Compound & Symmetry & Functional & Mean atomic volume [Å3/atom] & expt. \\
\hline
BaSrHf2O6 & I-42m & GGA-PBE & 14.5 & - \\
AuSn$_{2}$Sb$_{2}$ & Aea2 & SevenNet-l3i5 (machine-learned potential) & 26.5 & - \\
MgSiO$_{3}$ & Pnma & CHGNet 0.3.0 (machine-learned potential) & 8.4 & volume = 8.13 Å³/atom (diffraction) \\
Nb$_{3}$Sn & Pm$\bar{3}$m & GGA-PBEsol & 18.1 & Nb3Sn (Pm-3n): volume = 18.33 Å³/atom (diffraction) \\
B2NAs & P3m1 & GGA-PBE & 9.9 & - \\
Ru & Fm-3m & GGA-PBE & 13.8 & Ru (P63/mmc): volume = 13.57 Å³/atom (diffraction) \\
NiAg$_{3}$In$_{8}$ & P422 & SevenNet-0 (machine-learned potential) & 22.3 & - \\
In4P2AsSb & Cm & PET-OMAD-S (machine-learned potential) & 28.2 & - \\